TiAl2 (space group Cmmm)
functional: SevenNet-0 (machine-learned potential)
cell volume per atom: 16.0 Å3/atom
observed: volume = 16.09 Å³/atom (diffraction)